Calculated properties

Within HSE06+D3, Sb2O3 [Pnma, No. 62] is found to have a theoretical VBM–CBM gap of 3.9 eV. As measured, Sb2O3 (senarmontite, Fd-3m) has a band gap of 4.2 eV. NbBa3SbAs2O [Pnma, No. 62] was studied in r²SCAN+rVV10, where its magnetization M equals 0.0 μB/atom. Within r²SCAN+rVV10, orthorhombic CuS [Cmcm, No. 63] is found to have a volume per atom of 16 Å³ per atom. As measured, it has a volume of 16.71 Å³/atom (8 K, diffraction). Tl2Hg3S4 (thallium mercury sulfide) [C2/c, No. 15] was studied in r²SCAN+rVV10, where its ΔE_f equals -0.3 eV/atom. Within r²SCAN, AlRbGeO4 [Pna2_1, No. 33] is found to have a volumetric mass density of 3.65 g/cm3, an E_compound − E_competing phases of -24 meV atom⁻¹ and a cohesive energy per atom of 5.27 eV/atom. Within PBEsol, CeRh6Si4 (cerium rhodium silicide) [P-6m2, No. 187] is found to have a magnetization M of 0.0 μB/atom. Within PBEsol, YRu2P2 [I4/mmm] is found to have a minimum plasma energy ħω_p over all directions of 3.75 eV, an intraband plasma frequency maximised over crystal directions of 5.29 eV, an rms Fermi velocity of 5.45 10⁵ m/s, a resistivity–mean free path product of 15.5 10⁻¹⁶ Ω m², a resistivity times electron mean free path along the axis where the product is smallest of 11.2 10⁻¹⁶ Ω m² and a resistivity–mean free path product along the least favorable axis of 19.3 10⁻¹⁶ Ω m². Within HSE06, Hg2IBr [I4mm, No. 107] is found to have a theoretical VBM–CBM gap of 2.2 eV. antiperovskite TlTi3N was studied in r²SCAN+rVV10, where its volume per atom equals 15 Å³ per atom. TlGeI2Cl [Cc] was studied in r²SCAN+rVV10, where its magnetization M equals 0.0 μB/atom. NiSi3P4 [I-42m, No. 121] was studied in r²SCAN+rVV10, where its lowest optic-mode frequency ω_opt,min equals 146 1/cm and its highest Γ-point phonon frequency including LO–TO splitting equals 522 1/cm. Within r²SCAN, SrRh4Ga3Ge3 (strontium rhodium gallium germanide) [P-6m2, No. 187] is found to have a ΔE_f of -0.5 eV/atom. Li3YSb2 (lithium yttrium antimonide) [P-3m1, No. 164] was studied in r²SCAN, where its theoretical VBM–CBM gap equals 0.1 eV. Within QSGW with the vertex, MgSrAsH [P3m1, No. 156] is found to have a vertex-corrected QSGW band gap of 2.92 eV and a vertex-corrected QSGW direct band gap of 3.62 eV. Within r²SCAN+D4, Li2S (lithium sulfide) [Pnma, No. 62] is found to have a volumetric mass density of 1.79 g/cm3 and an E_compound − E_competing phases of 58 meV atom⁻¹. In experiments on Li2S (Fm-3m), the density is 1.66 g/cm³ (given as specific gravity). PbSb2O6-type CaSb2O6 [P-31m] was studied in r²SCAN, where its ε_elec from r2SCAN equals 3.37.